With DFT-r2SCAN, we obtain for Cu2CdSnSe3Te [Cm] (-0.5% biaxial strain in the (010) plane) a strain energy of 0.394 meV/atom and an avg. in-plane stress (+ = tension) of -0.474 GPa.

With DFT-r2SCAN, we obtain for Cs2SiAs2 [Ibam, #72] an orientationally averaged electronic relative permittivity εr,∞ of 5.499 and an isotropically averaged refractive index n(λ → ∞) of 2.345.

Calculations on yttrium indium phosphide (YIn4P5) [I-4m2, #119] with PET-OMat-S (machine-learned potential) yield a lowest zone-centre optic mode frequency (negative when imaginary) of 37.78 cm^-1.

Experimentally, CdSnF6 (R-3) at ambient pressure has a volume of 15.06 Å³/atom (diffraction). With PET-OMAD-S (machine-learned potential), we obtain for cadmium tin fluoride (CdSnF6) [Fm-3m, #225] (pressurized to 16 GPa) a volume of 15.8 Å³ per atom.

With GW (G0W0@r²SCAN), we obtain for cadmium magnesium telluride (CdMg2Te3) [Cc, #9] a calculated E_gap of 3.13 eV.

With HSE03, we obtain for TiMoCN [I-4m2, #119] (lattice parameters set to TiNbCN values) a mean density of states in a window of roughly ±0.2 eV centred on EF of 0.517 states/eV per atom.

Calculations on rubidium lithium zinc telluride (RbLiZnTe2) [P3m1, #156] with MVS yield a me* of 0.22 m₀.

Calculations on In2Al2PSb3 [P3m1, #156] with DFT-PBEsol yield a lowest zone-centre optic mode frequency (negative when imaginary) of 30.61 cm^-1.

As measured, NaMnCl3 (R-3) has a volume of 23.36 Å³/atom (diffraction). With DFT-PBEsol, we obtain for sodium manganese chloride (NaMnCl3) [R-3, #148] a volume of 22.7 Å³ per atom.

With DFT-HSE06, we obtain for Ge5SiN8 [F-43m, #216] (ε_biax = -1.5% in the (111) plane) a calculated smallest direct gap of 3.338 eV.

Calculations on Al6Pb5 [R-3c] with DFT (LDA) (remark: doubtful: it includes the strain energy of another functional's geometry) yield a formation energy of 0.29 eV/atom.

With WC, we obtain for Ti2GaGe3 [Amm2] (+2.4% biaxial strain in the (001) plane) a mean density of states in a window of roughly ±0.2 eV centred on EF of 0.359 states/eV per atom.

Calculations on gold indium antimonide (Au2In2Sb) [P-3m1, #164] (uniaxial strain ε = -1.5% along [11-20]) with DFT-r2SCAN yield a lattice parameter along the a axis of 4.523 Å, a unit cell dimension c of 6.919 Å, a theoretical density of 10.27 g/cc, a ⟨dNN⟩ of 2.811 Å, a shortest center-to-vertex distance in the Au coordination polyhedron of 2.768 Å and a longest Au bond length in the first coordination shell of 2.997 Å.

Calculations on ZnGaAsS [R3m, #160] (+2.25% biaxial (0001) strain at constant perpendicular cell length) with WC yield a calculated smallest direct gap of 0.684 eV.

Calculations on CsCdInBr2Cl4 [C2, #5] (lattice parameters set to CsZnInBr2Cl4 values) with DFT-r2SCAN yield a ⟨dNN⟩ of 2.655 Å and an avg. NN distance at the Cd site (6 neighbors) of 2.656 Å.

With DFT-r2SCAN, we obtain for barium lanthanum selenide (BaLa2Se3) [P-3m1, #164] a lattice parameter along the a axis of 4.407 Å, a unit cell dimension c of 10.97 Å, a theoretical density of 5.869 g/cc and a ⟨dNN⟩ of 3.100 Å.

With LAK, we obtain for hafnium titanium oxide (Hf2Ti2O) [P-3m1, #164] a volume of 17.0 Å³ per atom.

Calculations on TaV2SiC4 [P3m1, #156] (ε_biax = -1% in the (10-10) plane) with HISS yield a mean density of states in a window of roughly ±0.2 eV centred on EF of 0.376 states/eV per atom, a strain energy of 3.097 meV/atom and an avg. in-plane stress (+ = tension) of -4.284 GPa.

With r²SCAN+D3(BJ), we obtain for LuSb2O4Cl [P4/mmm, #123] (ε_biax = +0.8% in the (100) plane) a lowest zone-centre optic mode frequency (negative when imaginary) of 71.84 cm^-1, an orientationally averaged electronic relative permittivity εr,∞ of 5.518 and an isotropically averaged refractive index n(λ → ∞) of 2.349.

Calculations on La6Sb2Se3S [C2, #5] with DFT-r2SCAN yield a mean density of states in a window of roughly ±0.4 eV centred on EF of 0.518 states/eV per atom.

As measured, unstrained MoB (I41/amd) has a volume of 10.23 Å³/atom (diffraction). With rev-vdW-DF2, we obtain for β-MoB [Cmcm] (-1.6% biaxial strain in the (001) plane) a volume of 10.1 Å³ per atom.

With rSCAN, we obtain for vacancy-ordered double perovskite Rb2SnBr6 [Fm-3m] a calculated smallest direct gap of 1.616 eV.

Calculations on TaIrSi [F-43m] with DFT-HSE06 yield a me* of 0.27 m₀.

Calculations on AuScS2 [R-3m] with WC yield a formation energy of -1.22 eV/atom.